Computed values

[MGGAC] C12Cl8N4O2 in C2/m, monoclinic: directionally averaged hole effective mass (harmonic mean) = 2.037 mₑ
[PET-OMat-S (machine-learned potential)] B2 CoSi, [111] axis strained uniaxially by +1%: E_strained − E_unstrained = 0.640 meV/atom, axial stress under uniaxial loading (tensile positive) = 1.911 GPa
[WC] K2PbSnGeSe4 in Cm (remark: doubtful: it includes the strain energy of another functional's geometry): ΔH_f = -0.7 eV/atom
[DFT (PBEsol)] In4GaP3As2 in Cm, monoclinic: a-axis length = 21.56 Å, lattice parameter b = 4.152 Å, c lattice constant = 5.881 Å, D_calc = 5.059 g/cm^3, mean NN distance = 2.491 Å, lattice parameter β (conventional cell) = 105.8 degrees
[MS2] HfGe in Immm, orthorhombic: average DOS within approximately ±0.2 eV of the Fermi level = 0.836 states/eV per atom, mean Fermi velocity ⟨v_F⟩ = 3.845 10⁵ m/s
[PET-OMat-S (machine-learned potential)] InAl5PSb5 in P3m1, trigonal: K_0 = 49 GPa
[v2-sregTM] Au3NiIn2 in P3m1: average DOS within approximately ±0.2 eV of the Fermi level = 0.410 states/eV per atom
[TPSSh] BaNb2O6 in Pmma, orthorhombic, +0.8% isotropic strain within the (010) plane: computed minimum direct energy gap = 3.395 eV [experimental value: unstrained BaNb2O6 (C2221): band gap 3.77 eV (powder, diffuse reflectance)]
[PET-OMAD-S+D3(BJ) (machine-learned potential)] W3S2Se2Te2 in P3m1, trigonal, P3m1 configuration, 4% heteroatomic pairs: ΔH_f = -0.5 eV/atom
[r2SCAN meta-GGA] Pb3Se4 in Pbam, orthorhombic (remark: doubtful: it includes the strain energy of another functional's geometry): ΔH_f = -0.4 eV/atom
[r2SCAN meta-GGA] ZrTiTa2N4 in Pmm2, +1% biaxial strain in the (001) plane: cell volume per atom = 11 Å³ per atom
[r2SCAN meta-GGA] Hf3Co4Al in R-3m, rhombohedral, at the lattice parameters of Hf3Ru4Al: average DOS within approximately ±0.2 eV of the Fermi level = 0.263 states/eV per atom, VRH shear modulus G = 78.94 GPa, VRH Young's modulus = 192.7 GPa, elastic constant C11 = 223.2 GPa, elastic constant C12 = 57.15 GPa, elastic constant C13 = 61.05 GPa